Crystal; Space group; System; measured; Method; Remark; Valence band maximum below the vacuum level [eV]
orthorhombic CaTiO3 (001); -; film thickness 5.3 Å; -; PBEsol; -; 6.1
KNO3; R3m; (11-20) surface, 5.5 Å film; -; r2SCAN; -; 6.4
Pb3SnI8; P2/m; atomically thin sheet, thickness of 2 layers; -; LDA; -; 6.2
SnSSe; P21/m; sheet, 2 layers; -; HSE06@PBE; -; 6.6
ordered Ga0.75Al0.25As (11-20); P3m1; film thickness 10.1 Å; -; PBEsol; -; 5.1
AlN (110); Fm-3m; film thickness 5.7 Å; AlN (P63mc): ionisation energy 9.5 eV (air-exposed epitaxial film, unchanged after sputter and anneal, synchrotron ARUPS); SCAN; -; 4.8
ordered W0.5Mo0.5Te2; Pmma; atomically thin sheet, 1-layer-thick film; -; PBE0@PBE; -; 5.3
KO3Cl (100); Pnma; film thickness 13.8 Å; -; PBEsol; -; 6.5
Al6SbAs5 (10-10); P31m; film thickness 6.1 Å; -; PBEsol; -; 5.3
zincblende ZnTe (110); -; film thickness 6.6 Å; ionisation energy 5.76 eV ((110) face); PBE; -; 5.3
BiSbTe3; -; neutral Te vacancy (next to 2 Bi and 1 Sb) in a sheet, 20-site supercell; -; HSE06; doubtful; 4.8
GeSb2Te4; -; neutral Te vacancy (next to 3 Ge and 3 Sb) in a sheet, 28-site supercell; -; PBEsol; doubtful; 4.5
monoclinic Ga2O3 (100); -; film thickness 6.0 Å; -; PW91; -; 7.1
Al2NP (11-20); P3m1; film thickness 5.2 Å; -; LDA; -; 5.5
Si-I (111); -; d_slab = 15.7 Å, hydrogen termination; -; PBE; -; 4.7
CsSrCl3; Cmcm; (110) surface, 12.4 Å film; -; PBEsol; -; 6.7